Simulation summary

- Mg2SrSb2 (P-3m1, #164): vdW-DF2 mean atomic volume 32.4 Å3/atom; vs experiment: volume = 29.96 Å³/atom (diffraction)
- lead metastannate (PbSnO3) (R-3, #148): r²SCAN (remark: doubtful) mean atomic volume 17.2 Å3/atom; vs experiment: PbSnO3 (Fd-3m): volume = 15.39 Å³/atom (diffraction)
- R-Nb2O5 (C2/m), +2% uniaxial strain along [010]: LDA mean atomic volume 14.1 Å3/atom; vs experiment: unstrained Nb2O5 (C2/m): volume = 14.64 Å³/atom (diffraction)
- Cd4SeS2Te (Cm): r²SCAN+D3(BJ)-ATM mean atomic volume 28.2 Å3/atom
- T′-La2CuO4 (I4/mmm), -1% biaxial strain in the (001) plane: vdW-DF3-opt1 mean atomic volume 14.0 Å3/atom; vs experiment: unstrained La2CuO4 (Cmce): volume = 13.63 Å³/atom (diffraction)
- AlPtF6 (C2/m, #12): vdW-DF-cx mean atomic volume 12.4 Å3/atom
- K4AuICl2 (P2/m): r²SCAN+SOC mean atomic volume 35.8 Å3/atom
- Cd2Ca3P4 (C2/m, #12): HSE mean atomic volume 22.4 Å3/atom
- Rb4CsI2Cl3 (Immm, #71): PET-OMAD-S (machine-learned potential) mean atomic volume 41.6 Å3/atom
- AuLaS2 (P21/m, #11), +1.2% uniaxial deformation along [100]: PET-OMat-S (machine-learned potential) (remark: doubtful) mean atomic volume 31.8 Å3/atom
- BaMgAu2V2O8 (P-3): LDA mean atomic volume 13.0 Å3/atom
- Sr2WO5 (C2/c), +2.4% biaxial strain in the (001) plane: LDA mean atomic volume 14.6 Å3/atom